DFT results

With DFT (PBE), we obtain for the (10-10) surface of L11 NiCu in R-3m (5.1 Å film) (remark: doubtful) a net magnetic moment μ of 0.21 Bohr magnetons per atom.
With DFT (PBE), we obtain for a free-standing 2D crystal of SiS2 (silicon(IV) sulfide) an E_form of -0.67 eV per atom.
With DFT (PBE), we obtain for a thin film exposing the (010) face of NbWMo intermetallic (about 9 Å thick (on the ordered crystal's own axes)) a density of states N(E) averaged over approximately E_F ± 0.2 eV of 0.858 states/eV per atom.
With RPBE, we obtain for a (0 1 0) slab of orthorhombic titanium niobium silicide (TiNbSi4) in Amm2 (7.0 Å film) a density of states N(E) averaged over approximately E_F ± 0.2 eV of 0.505 states/eV per atom.
With DFT-LDA, we obtain for the neutral P vacancy (V_P) in zinc blende gallium monophosphide in F-43m (32-atom cell) a mean outward NN displacement Δr around the defect of -0.203 Å and a largest displacement magnitude among host-lattice atoms of 0.203 Å.
Calculations on orthorhombic TiSiGe in F222 with r2SCAN meta-GGA (remark: doubtful: it includes the strain energy of another functional's geometry) yield an E_form of -0.42 eV per atom.
Calculations on a free-standing 2D crystal of trigonal HfSeTe in P3m1 (1 layer) with MS2 (remark: doubtful: it includes the strain energy of another functional's geometry) yield an E_form of -1.09 eV per atom.
Calculations on rhombohedral InF3 (indium trifluoride) in R-3m with PET-MAD-S 1.6 (machine-learned potential) yield a Voigt–Reuss–Hill shear modulus of 36.91 GPa, a Young's modulus E in the Hill approximation of 98.56 GPa, a Hill-averaged Poisson ratio of 0.335, a polycrystalline longitudinal sound velocity of 6.067 km/s, a shear sound speed (polycrystalline) of 3.021 km/s and an elastic-constant Debye temperature T_D of 387.7 K.
Calculations on a (10-10) slab of hcp scandium in P63/mmc (11.5 Å film) with r²SCAN+rVV10 (remark: doubtful: it includes the strain energy of another functional's geometry) yield a specific surface energy of 1.40 J/m2.
Calculations on a (10-10) slab of rhombohedral RuIr2NiAl4 intermetallic in R-3m (6.0 Å film) with r2SCAN meta-GGA yield a density of states N(E) averaged over approximately E_F ± 0.2 eV of 0.411 states/eV per atom.
Calculations on orthorhombic SnGeSi2O8 in Imm2 with rigid-ion Morse (force field) (remark: doubtful: the cell and its end members may not have kept one structure) yield an energy of mixing ΔE_mix (reference states: SnSiO4 and GeSiO4, both in space group I41md) of 14.52 meV/atom.
Calculations on a thin film exposing the (010) face of strontium calcium hydride (SrCaH4) (about 14 Å thick (on the ordered crystal's own axes), with Cl for the outermost H) with DFT (PBE) yield an ionisation energy of 5.71 eV.
Calculations on Sb substituting for Si in Ge3Si3N8 in P-6 (1 in 6) with revTPSS yield a calculated largest energy gap near the Fermi level of 1.646 eV and a calculated highest occupied to lowest unoccupied eigenvalue gap of 0.000 eV.
Calculations on tetragonal CsRbAu2 intermetallic in P4/mmm with HSE06 hybrid DFT yield a calculated band gap of 0.50 eV.
Calculations on a (0001) slab of hexagonal Mn3Sn intermetallic in P63/mmc (8.6 Å film) with DFT (PBE) yield an average nearest-neighbor distance ⟨d_NN⟩ of 2.563 Å, a film thickness measured between the outermost atomic centers of 7.072 Å and a minimum nearest-neighbour distance of 2.464 Å.
With DFT (PBE), we obtain for tetragonal LaSn2Pb intermetallic in P4/mmm a ρλ perpendicular to the c-axis of 10.80 10⁻¹⁶ Ω m², a (ρλ)_c of 10.62 10⁻¹⁶ Ω m², an energy of mixing ΔE_mix (reference states: LaSn3 and LaPb3, both in space group Pm-3m) of 7.203 meV/atom, a Voigt–Reuss–Hill shear modulus of 24.20 GPa, a Young's modulus E in the Hill approximation of 62.82 GPa and a Hill-averaged Poisson ratio of 0.298.
Calculations on a (0 1 0) slab of orthorhombic SnSiO4 in Cmmm (9.7 Å film) with DFT (PBE) (remark: doubtful: it includes the strain energy of another functional's geometry) yield a specific surface energy of 1.20 J/m2.
Calculations on the (110) surface of B2 CoTi in Pm-3m (4.2 Å film) with r2SCAN meta-GGA (remark: doubtful) yield a density of states N(E) averaged over approximately E_F ± 0.2 eV of 0.722 states/eV per atom and a maximum site-projected spin moment of 1.000 μB.
With HSE06@PBE, we obtain for trigonal AlBP2 in P3m1 a calculated band gap of 1.09 eV.
With DFT (PBE), we obtain for rhombohedral BiAlO3 in R3c a cell parameter a of 5.422 Å, a length of lattice vector c of 13.46 Å, a theoretical density of 8.255 g/cm³, an average nearest-neighbor distance ⟨d_NN⟩ of 1.985 Å and a Bi–neighbour distance averaged over the 6 closest atoms of 2.427 Å. Experimentally, it has a = 5.375, c = 13.391 Å (powder) and a density of 8.201 g/cm³ (perovskite, from unit-cell volume).
Calculations on the (11-20) surface of V2MnCoSb2 in R3m (4.1 Å film) with PET-OMat-S (machine-learned potential) yield a specific surface energy of 1.36 J/m2.
With DFT (PBE), we obtain for the neutral P vacancy (V_P) in zinc blende aluminum monophosphide (54-atom cell, Al-rich) a formation energy E_f of 3.01 eV.
With GW (G0W0 from PBE), we obtain for trigonal Al2InB3N6 in P31m a calculated band gap of 4.40 eV.
With DFT-LDA, we obtain for the neutral O vacancy (V_O) (next to 1 Re and 1 W) in tetragonal tungsten rhenium oxide (WReO6) in P4/mmm (32-atom cell, from the pure elements) a formation energy E_f of 4.44 eV.
With PBE+D3(BJ), we obtain for a thin film exposing the (110) face of Na2Te (disodium telluride) (about 8 Å thick, with Ag for the outermost Na) an electron affinity χ of 4.95 eV.
With vdW-DF-cx, we obtain for the (10-10) surface of wurtzite ZnO in P63mc (8.5 Å film) (remark: doubtful: it includes the strain energy of another functional's geometry) a specific surface energy of 1.08 J/m2.
With DFT (PBE), we obtain for a (0 0 1) slab of rock salt yttrium monobismuthide in Fm-3m (12.7 Å film) a density of states N(E) averaged over approximately E_F ± 0.2 eV of 0.133 states/eV per atom.
Calculations on Zn4Se3Te in P1 with DFT-LDA yield a cell parameter a of 4.016 Å, a b lattice parameter of 6.943 Å, a length of lattice vector c of 7.725 Å, a theoretical density of 5.647 g/cm³, an average nearest-neighbor distance ⟨d_NN⟩ of 2.440 Å and a Zn–neighbour distance averaged over the 4 closest atoms of 2.465 Å.
Calculations on a (1 0 0) slab of tetragonal HfO2 (hafnium(IV) oxide) in P42/nmc (9.0 Å film) with HSEsol yield an ionisation energy of 6.13 eV.
With r2SCAN meta-GGA, we obtain for a (0 1 0) slab of orthorhombic TiCoNi2Al2 intermetallic in Amm2 (8.1 Å film) a work function of 4.60 eV.
With r²SCAN+D3(BJ), we obtain for BiSbSe3 in R3m an effective mass of electrons of 0.14 m₀.
Calculations on orthorhombic MoGeSi in Pmn21 with PET-OMat-S (machine-learned potential) yield a lowest zone-centre optic mode frequency (negative when imaginary) of 115.4 cm^-1.